First-principles data

Formula & Symmetry & System & Theory & Remark & Average volume per atom [Å3/atom] & measured \\
\hline
Sr₂ScNbO₆ & #123 & - & SevenNet-l3i5 (machine-learned potential) & - & 14 & - \\
sulvanite Cu₃NbS₄ & #215 & - & PBE & - & 21 & volume 20.80 Å³/atom (294 K, diffraction) \\
AuHgPbSb₂ & #8 & - & PBEsol & - & 27 & - \\
rutile FeF2 & P42/mnm & +1% uniaxial strain along [001] & PBEsol & - & 12 & unstrained FeF2 (P42/mnm): volume 12.16 Å³/atom (diffraction) \\
Ca₃BiTaO₇ & #107 & - & PBE+D3(BJ) & - & 16 & - \\
ordered ZnGe₀.₅Si₀.₅N₂ & #7 & biaxially strained by +0.5% in the (100) plane & PBE & - & 11 & - \\
TiTaAg₂ & #10 & - & LDA & - & 16 & - \\
HfMoN2 & P-6m2 & at 12 GPa & PBEsol & - & 10 & - \\
CsCaI₂Br & #47 & biaxially strained by -1% in the (001) plane & LDA & - & 37 & - \\
SnGePb₃ & #160 & - & LDA & - & 33 & - \\
Cd6S3Se2Te & P3m1 & +1.5% biaxial strain in the (0001) plane & SevenNet-l3i5 (machine-learned potential) & - & 29 & - \\
MgCu2ZrO4 & P-6m2 & - & PBE & - & 13 & - \\
La₃Ti₂N₃O₄ & #119 & - & PET-OMAD-S+D3(BJ) (machine-learned potential) & - & 13 & - \\
Ga₂NP & #156 & - & LDA & - & 15 & - \\
Sn₄ZnSe₅ & #139 & at 6 gigapascals & PBEsol & - & 23 & - \\
ordered PbHf₀.₅Ti₀.₅O₃ & #38 & - & PBE & - & 14 & - \\
HfSnSe4 & Pmn21 & at 20 GPa & revTPSS & - & 20 & - \\
SrMgO₂ & #62 & - & rigid-ion Morse (force field) & - & 14 & - \\
Ba₂TaSnO₆ & #123 & - & PBEsol & - & 15 & - \\
WSn₃S₈ & #166 & biaxially strained by -1.6% in the (0001) plane & PET-OMAD-S (machine-learned potential) & - & 23 & - \\
ordered Ba₀.₅Ca₀.₅TiO₃ & #25 & - & rigid-ion Morse (force field) & doubtful & 12 & - \\
Y₂PCl₃ & #123 & biaxially strained by -0.75% in the (100) plane & MACE-MPA-0 (machine-learned potential) & - & 27 & - \\
RuIrSi₂ & #4 & - & MACE-MPA-0 (machine-learned potential) & - & 13 & - \\
AlCu & #187 & uniaxial strain ε = +2% along [11̄00] & AM05 & - & 13 & unstrained AlCu (C2/m): volume 14.03 Å³/atom (diffraction) \\
ordered BaZr₀.₅Ti₀.₅O₃ & #25 & - & PBE & - & 14 & - \\
CoCuSbP & P3m1 & -1% biaxial strain in the (11-20) plane & LDA & - & 15 & - \\
Mg3CdZn4O8 & Pm & +2.4% biaxial strain in the (001) plane & r2SCAN & - & 13 & - \\
ordered Ba₀.₅Sr₀.₅ZrO₃ & #25 & - & SevenNet-0 (machine-learned potential) & - & 15 & - \\
Sn2Si & P3m1 & - & PET-OMat-S (machine-learned potential) & - & 31 & - \\
Sc₂AlN₃ & #164 & uniaxial strain ε = +2% along [11̄00] & MACE-MPA-0 (machine-learned potential) & - & 11 & - \\
FePt₃ & #123 & at 6 gigapascals & MEAM (force field) & - & 14 & FePt3 (Pm-3m) at ambient pressure: volume 14.42 Å³/atom (diffraction) \\
Ta₄WN₅ & #187 & - & r2SCAN & - & 11 & - \\